PBEsol predicts that alpha-AlH3 (at a pressure of 5 GPa) has a lattice constant a of 4.156 Å, a lattice constant c of 11.54 Å, a density of 1.733 g/cm³, a mean distance to the nearest neighbour of 1.705 Å, a shortest distance from H to its first shell of neighbours of 1.705 Å and a longest distance from H to its first shell of neighbours of 1.705 Å. Experimentally, AlH3 (R-3c) at ambient pressure has a density of 1.48 g/cm³. Experimentally, AlH3 (α, R-3c) at ambient pressure has a = 4.449, c = 11.804 Å.

r2SCAN predicts that Sr4HgPb2 in No. 166 has a lattice constant a of 5.718 Å, a lattice constant c of 28.00 Å, a density of 6.066 g/cm³ and a mean distance to the nearest neighbour of 3.476 Å.

r2SCAN gives Sc5PtAu4 in No. 123 a lattice constant a of 3.367 Å, a lattice constant c of 16.84 Å, a density of 10.50 g/cm³ and a mean distance to the nearest neighbour of 2.906 Å.

r2SCAN gives ZrTiN2H2 in No. 99 a lattice constant a of 3.614 Å, a lattice constant c of 4.875 Å, a density of 4.410 g/cm³ and a mean distance to the nearest neighbour of 2.124 Å.

PBEsol gives Fe5Ge in P-3m1 (spins ferromagnetic) a lattice constant a of 3.976 Å, a lattice constant c of 4.878 Å, a density of 8.748 g/cm³ and a mean distance to the nearest neighbour of 2.411 Å.

r2SCAN predicts that CoIn2 in Fddd (at 7.5 GPa) has a lattice constant a of 5.077 Å, a lattice constant b of 9.228 Å, a lattice constant c of 17.31 Å, a density of 9.452 g/cm³, a mean distance to the nearest neighbour of 2.608 Å and a shortest distance from Co to its first shell of neighbours of 2.597 Å. In experiments on CoIn2 (CuMg2 type, Fddd) at ambient pressure, the density is 8.68 g/cm³. In experiments on CoIn2 (Fddd), a = 5.282, b = 9.402, c = 17.846 Å (diffraction, on the paper's own axes).

r2SCAN predicts that CrN in No. 139 has a lattice constant a of 2.947 Å, a lattice constant c of 4.144 Å, a density of 6.091 g/cm³, a mean distance to the nearest neighbour of 2.072 Å, a shortest distance from N to its first shell of neighbours of 2.072 Å and a longest distance from N to its first shell of neighbours of 2.084 Å. Experiment gives CrN (NaCl type, Fm-3m) a density of 6.1 g/cm³ (X-ray density, X-ray powder diffraction).

PBEsol gives Ti2WMoCo8 in No. 156 (at a pressure of 6 GPa) a lattice constant a of 4.603 Å, a lattice constant c of 7.487 Å, a density of 10.24 g/cm³, a mean distance to the nearest neighbour of 2.406 Å, a shortest distance from W to its first shell of neighbours of 2.675 Å and a longest distance from W to its first shell of neighbours of 2.810 Å.